Formula  Symmetry  System  Functional  Workfunction [eV]  experiment
Hf2VSe6  C2/m, No. 12  2D sheet, 1 layer  PBE+D3(BJ)  5.43  -
Ca3Hg2  -  slab cut parallel to the (100) plane, about 8 Å thick, with Tl for the outermost Hg  PBE+D4  3.23  -
TaNb3Ru4  -  slab cut parallel to the (010) plane, about 12 Å thick (on the ordered crystal's own axes), with V for the outermost Nb  rev-vdW-DF2  4.90  -
hexagonal graphite (carbon)  -  2D sheet, 1 layer  DFT-r2SCAN  4.27  C (graphene, P63/mmc): work function = 4.6 eV (monolayer)
NiCuAl2  Imm2, No. 44  (100) surface plane, 5.5 Å film  DFT-PBEsol  4.05  -
CaZn2Ge2  P4/nmm, No. 129  (100) surface plane, 8.5 Å film  DFT (LDA)  4.15  -
NiAgAl2  R3m, No. 160  (11-20) surface plane, 4.3 Å film  DFT-PBE  4.27  -
1T-tantalum diselenide  P-3m1, No. 164  2D sheet, 1 layer  DFT-r2SCAN  4.73  TaSe2 (P63/mmc): work function = 5.5 eV (film, 4 layers, in-situ ultraviolet photoemission)
TiIrSi2  P2_1/m, No. 11  (001) surface plane, 12.0 Å film  DFT (LDA)  4.97  -
MnP-type ZrTe  Pnma  (001) surface, 14.0 Å film  DFT-PBEsol  3.82  -
Li3Al2  R-3m, No. 166  (0001) surface plane, 9.4 Å film  DFT-PBE  4.17  -
layered LiTiO2  -  (11-20) surface plane, 5.8 Å film  DFT-r2SCAN  2.75  -
rock-salt lutetium bismuthide  Fm-3m, No. 225  (001) surface plane, 15.3 Å film  DFT-r2SCAN  3.97  -
fcc lanthanum  Fm-3m, No. 225  (001) surface plane, 10.3 Å film  DFT-PBEsol  2.79  La (A3 (hexagonal), P63/mmc): work function = 3.3 eV (thermionic emission)
Ti2Si3Ge  C2, No. 5  (100) surface plane, 6.4 Å film  DFT-PBE  4.22  -
HfZrSe4  -  neutral missing hafnium atom in a sheet, 24-atom cell  DFT-r2SCAN  6.18  -
CoSi2 (cobalt disilicide)  -  slab cut parallel to the (111) plane, about 9 Å thick, with V for the outermost Si  DFT-PBEsol  3.36  -
ZrPtGe2  Pmn2_1, No. 31  (100) surface plane, 8.2 Å film  DFT-r2SCAN  4.16  -
TaS2  R-3m  sheet, 4 layers  PBE+D3(BJ)  5.06  TaS2 (P63/mmc): work function = 5.6 eV
BaNi2As2  C2/m, No. 12  (001) surface plane, 7.8 Å film  DFT-PBE  4.10  -
α-zirconium  -  (0001) surface plane, 10.3 Å film  DFT-r2SCAN  4.26  Zr (P63/mmc): work function = 3.93 eV (photoelectric)
rock-salt ScSb  Fm-3m  (110) surface, 10.2 Å film  DFT-PBEsol  4.26  -
In (indium)  P6_3/mmc, No. 194  (0001) surface plane, 5.4 Å film  DFT (LDA)  4.29  In (tetragonal, I4/mmm): work function = 4.12 eV
Heusler MnNi2Sb  Fm-3m, No. 225  (110) surface plane, 4.2 Å film  DFT (LDA)  4.73  -